Simulation summary

When the (010) surface of HfTiN2 [C2/m] (film thickness 4.6 Å) is calculated with r²SCAN, the work function is 3.25 eV.
We ran GGA-PBEsol on a (110) slab of Ni2ZnGa (≈8 Å thick, Ga → In substitution at the outermost Ga sites) and found that its work function is 4.49 eV.
We ran GGA-PBEsol on the (11-20) surface of TiWN2 [P-6m2] (film thickness 8.5 Å) and found that its work function is 4.34 eV.
We ran LDA on a two-dimensional crystal of 2H-TaS2 [P63/mmc] (4-layer stack) and found that its work function is 6.22 eV. As measured, TaS2 (P63/mmc) has a work function of 5.6 eV.
We ran GGA-PBE on a (111) slab of Ru (ca. 11 Å thick) and found that its work function is 4.93 eV.
When the (100) surface of WMoGe2Si2 [C2/m] (8.1 Å film) is calculated with GGA-PBE, the work function is 4.46 eV.
We ran GGA-PBEsol on the (100) surface of CuMnAs [P4/nmm] (film thickness 7.1 Å) (remark: not the ground state) and found that its work function is 4.47 eV.
We ran r2SCAN+D3(BJ) on a sheet of CuSnO2 [P4mm] (2 layers) (remark: doubtful) and found that its work function is 4.98 eV.
We ran GGA-PBE on the As_S defect (site 1 of 2) in a sheet of Hf3S5Se (20% As doping) (remark: doubtful) and found that its work function is 6.16 eV.
We ran GGA-PBE on the (101) surface of CuO [P42/mmc] (10.2 Å film) and found that its work function is 5.46 eV. Measurements on CuO (tenorite, C2/c) find a work function of 5.3 eV.
We ran GGA-PBEsol on the (100) surface of Pt2GeSi [Pmma] (film thickness 9.9 Å) and found that its work function is 4.87 eV.
We ran GGA-PBEsol on the (110) surface of Nb2Mo3 [I4/mmm] (9.0 Å film) and found that its work function is 4.52 eV.
When the (0001) surface of FeCo2 [P-3m1] (film thickness 6.2 Å) is calculated with GGA-PBE, the work function is 4.91 eV.
When the (101) surface of RuNiSi4 [P4/mmm] (film thickness 12.8 Å) is calculated with GGA-PBE, the work function is 4.96 eV.
We ran LDA on the (100) surface of BaNi2P2 [I4/mmm] (film thickness 4.0 Å) and found that its work function is 4.74 eV.
We ran GGA-PBE on the (0001) surface of SnGe [R-3m] (slab thickness 14.1 Å, H-passivated) and found that its work function is 4.52 eV.
We ran GGA-PBE on the (010) surface of CoNi2Al2 [Imm2] (film thickness 7.0 Å) and found that its work function is 4.56 eV.
When the (100) surface of Hf3C2N [C2/m] (6.8 Å film) is calculated with GGA-PBE, the work function is 2.82 eV.
When the (100) surface of WPt3 [I4/mmm] (3.9 Å film) is calculated with GGA-PBEsol, the work function is 5.63 eV.
We ran rev-vdW-DF2 on the (110) surface of Hf4NbC5 [I4/mmm] (film thickness 9.1 Å) and found that its work function is 4.19 eV.
We ran LDA on the (110) surface of RhAl3 [P4/mmm] (film thickness 8.0 Å) and found that its work function is 4.73 eV.
When the (010) surface of LaPt2GeSi [Pmm2] (film thickness 6.5 Å) is calculated with GGA-PBE, the work function is 3.80 eV.
When the (10-10) surface of NiAs-type CrSb [P63/mmc] (film thickness 3.5 Å) is calculated with GGA-PBE, the work function is 4.75 eV.
We ran LDA on a two-dimensional crystal of MoReS4 [Pm] (1L) and found that its work function is 4.76 eV.
We ran r²SCAN on the (0001) surface of WMo2 [P-3m1] (film thickness 5.4 Å) and found that its work function is 3.95 eV.
We ran GGA-PBEsol on the (010) surface of CoNiCu [Imm2] (film thickness 5.3 Å) and found that its work function is 4.93 eV.
We ran GGA-PBEsol on the (11-20) surface of WN [P63mc] (8.7 Å film) and found that its work function is 4.20 eV. In the lab, WN (phase not stated) shows a work function of 5 eV (capacitor top electrode material).
When the Cl_Se defect (site 3 of 3) in a sheet of Ta2PdSe6 (16.7% Cl doping) is calculated with GGA-PBE (remark: doubtful), the work function is 4.78 eV.
We ran r²SCAN on the (001) surface of tetragonal Mn2As [P4/nmm] (film thickness 19.0 Å) and found that its work function is 3.76 eV.
When the (100) surface of SrCu2Sb2 [P4/nmm] (film thickness 4.5 Å) is calculated with GGA-PBEsol, the work function is 3.89 eV.
We ran GGA-PBE on the (001) surface of Au [I4/mmm] (8.6 Å film) and found that its work function is 4.86 eV. In the lab, Au (fcc, Fm-3m) shows a work function of 5.47 eV (single crystal, (001) face).
We ran PBE+rVV10L on a (001) film of TiSi2 (about 7 Å thick, with Mo for the outermost Si) and found that its work function is 4.81 eV.